{"compound": "H4 Na2 Ni1 O10 Se2", "space_group": "P-1", "system": "P incorporated on the O sublattice (site 4 of 5), 1 out of 20", "method": "HSE", "lattice parameter along the a axis [Å]": 5.585, "unit-cell edge length b [Å]": 6.014, "unit-cell parameter c [Å]": 7.609, "average distance from the impurity site to its closest neighbour [Å]": 2.168, "ΔV/V (per-atom volumes) [%]": 5.733}
{"compound": "Ce1 Mn1 Ni4", "space_group": "F-43m", "method": "GGA-PBEsol", "lattice parameter along the a axis [Å]": 6.845, "observed": "a = 6.971 Å (cubic MgCu4Sn-type, 17 K, neutron powder diffraction)"}
{"compound": "Sn3 Te3 Y10", "space_group": "P-62m", "method": "r²SCAN", "lattice parameter along the a axis [Å]": 9.011, "unit-cell parameter c [Å]": 6.337}
{"compound": "Mo1 S4 Ti1", "space_group": "P-6m2", "method": "r²SCAN+D3(BJ)", "lattice parameter along the a axis [Å]": 3.243, "unit-cell parameter c [Å]": 12.14}
{"compound": "O4 Ti1 W1", "space_group": "P2_12_12", "method": "r²SCAN", "lattice parameter along the a axis [Å]": 4.652, "unit-cell edge length b [Å]": 5.001, "unit-cell parameter c [Å]": 5.562, "density [g/cc]": 7.590, "mean nearest-neighbour (NN) spacing [Å]": 1.926, "separation of the closest pair of atoms [Å]": 1.917}
{"compound": "Co4 Ge2 Hf3 Si2", "space_group": "C2/m", "system": "vanadium incorporated on the Hf sublattice (6-fold site), 1 out of 9", "method": "r²SCAN", "lattice parameter along the a axis [Å]": 7.444, "unit-cell edge length b [Å]": 12.66, "unit-cell parameter c [Å]": 3.738, "doped-site bond distance d_avg, averaged over the 6 nearest neighbours [Å]": 2.609, "ΔV/V (per-atom volumes) [%]": -1.217}
{"compound": "Cd7Se6Te", "space_group": "I-4m2", "system": "P substituting for Se (site 2 of 3), 1 in 12", "method": "r²SCAN", "lattice parameter along the a axis [Å]": 4.342, "unit-cell parameter c [Å]": 43.71, "doped-site bond distance d_avg, averaged over the 4 nearest neighbours [Å]": 2.526, "ΔV/V (per-atom volumes) [%]": -0.895}
{"compound": "Ag1 Ir2 Zn9", "space_group": "P4/mmm", "method": "r²SCAN", "lattice parameter along the a axis [Å]": 3.825, "unit-cell parameter c [Å]": 11.47}